Within r²SCAN, Ca4MgS5 in I4/m, tetragonal is found to have a magnetic moment of 0.00 μB per atom.
HfSn3O8 in Cmmm, orthorhombic was studied in r²SCAN, where its magnetic moment equals 0.00 μB per atom.
As on Se's site in La6Zn2O6Te2Se3 in I-4m2 was studied in a hydrogen-like model (on r2SCAN's band mass) (remark: a hydrogen-like estimate), where its defect's acceptor level, above the valence-band top equals 0.03 eV and its defect's deepest level, from the nearer band edge equals 0.03 eV.
CoGe2 in I4/mcm, tetragonal was studied in r²SCAN, where its bulk modulus equals 144 GPa.
Within r²SCAN, Li2Ta5Ru3Ir3Al2Sn3 in C2, monoclinic is found to have a magnetic moment of 0.00 μB per atom.
Zr3Te2 in I4/mmm, tetragonal was studied in LDA, where its volume equals 23.7 Å³ per atom.
Within r²SCAN, Be8B2Cl5F17 in Pmm2, orthorhombic is found to have a formation energy of -2.97 eV per atom.
Within optB86b-vdW, a GaS2(110) slab in P-4m2, tetragonal (remark: perhaps lowered by a distortion) is found to have a surface energy of 0.38 J/m².
Within r²SCAN, CaYHf3N5 in R3m, rhombohedral is found to have a calculated band gap of 0.00 eV.
CsGaSb2 in P42/mnm, tetragonal was studied in r2SCAN+rVV10, where its formation energy equals -0.46 eV per atom.
Within r²SCAN, a PtTl2(10-11) slab in P63/mmc, hexagonal (remark: perhaps lowered by a distortion) is found to have a surface energy of 0.19 J/m².
CaLu2ZrSeS5 in Cm, monoclinic was studied in r2SCAN+rVV10, where its volume equals 24.8 Å³ per atom.
Within r²SCAN, ScHfO3F in P21/c, monoclinic is found to have a bulk modulus of 176 GPa.
Within r²SCAN, YFe5Sn in P4/nmm, tetragonal (remark: the magnetic order is undecided) is found to have a largest atomic moment of 2.92 μB, a magnetisation of 0.00 T, a size of the spin polarisation at Fermi level of 0.00 % and a lead of parallel spins over the best other order of -1 meV per magnetic atom.
When BaTiO3 (P4mm) is measured, the band gap is 3.3 eV (n-type). When BaTiO3 (perovskite type) is measured, the density is 6.039 g/cm³ (X-ray cell volume). When BaTiO3 (tetragonal, P4mm) is measured, the smallest direct gap is 3.13 eV (single crystal, 298 K, from k^2 extrapolation, optical absorption edge). rhombohedral BaTiO3 was studied in HSE06, where its calculated least direct gap equals 4.51 eV, its calculated band gap with spin-orbit coupling equals 4.10 eV, its density equals 5.98 g/cm³ and its energy above competing phases equals -29 meV/atom.
MgAlAsTe in Pca21, orthorhombic was studied in r2SCAN+rVV10, where its formation energy equals -0.75 eV per atom.
Sc2Si in Pnma, orthorhombic was studied in r²SCAN, where its magnetic moment equals 0.61 μB per atom.
Within r²SCAN, MnAl30GeO48 in P1, triclinic is found to have a bulk modulus of 251 GPa.
Within HSE06, BaTe3 in P-421m, tetragonal is found to have a calculated least direct gap of 1.60 eV and a calculated band gap with spin-orbit coupling of 1.40 eV.
Sc4Si3 in I-43d, cubic was studied in r2SCAN+rVV10, where its volume equals 19.5 Å³ per atom.
When MnAs (P63/mmc) is measured, the formation enthalpy is -59.9 kJ/mol (powder). MnAs in Fm-3m, cubic was studied in r²SCAN, where its formation energy equals -0.40 eV per atom.
ScTaC in Imma, orthorhombic was studied in r²SCAN, where its density equals 8.56 g/cm³, its energy above competing phases equals 57 meV/atom, its cohesive energy equals 7.12 eV/atom and its states at Fermi level equals 0.25 per eV per atom.
Experiment gives Ni3V2O8 (Cmce) a density of 4.86 g/cm³ (powder, X-ray density, X-ray and neutron diffraction). Experiment gives Ni3V2O8 (Kagome staircase, Cmce) a band gap of 2.29 eV (single crystal, 300 K, optical absorption). Within HSE06, Ni3V2O8 in R-3m, rhombohedral is found to have a calculated least direct gap of 4.26 eV, a density of 4.87 g/cm³ and an energy above competing phases of 19 meV/atom.
Within r²SCAN, ScTi3C3N in P4/nmm, tetragonal is found to have a bulk modulus of 247 GPa.
Sc6Hf2WC8 in P-31m, trigonal (compare: mixture) was studied in PBEsol, where its volume in PBEsol equals 12.77 Å³ per atom and its formation energy in PBEsol equals -0.599 eV per atom.
Experimentally, V2O5 (Pmmn) has a density of 3.357 g/cm³ and a cohesive energy of 5.56 eV per atom. V2O5 in P4/n was studied in r2SCAN+rVV10, where its density equals 3.58 g/cm³, its energy above competing phases equals -63 meV/atom and its cohesive energy equals 5.95 eV/atom.
Ag2PbHgTe4 in R-3m, rhombohedral was studied in r2SCAN+rVV10, where its volume equals 27.2 Å³ per atom.
Within r²SCAN, a Cu2GeSeS2(112) slab in Imm2, orthorhombic is found to have a surface energy of 0.47 J/m².
Sc2In2Hf2N3 in P-3m1, trigonal was studied in r²SCAN, where its volume equals 15.2 Å³ per atom.
In2SnTe in I-42d was studied in r2SCANh, where its formation energy equals -0.26 eV per atom.
AgHgVO4 in C2/c, monoclinic was studied in the study of doping limits (r2SCAN, against HSE06's band edges), where its p-type doping limit above the valence-band top equals 0.85 eV, its n-type doping limit below the conduction-band bottom equals 1.43 eV and its lower doping limit equals 0.85 eV.
Within r2SCAN+rVV10, BaB6 in Pm-3m is found to have a bulk modulus of 152 GPa.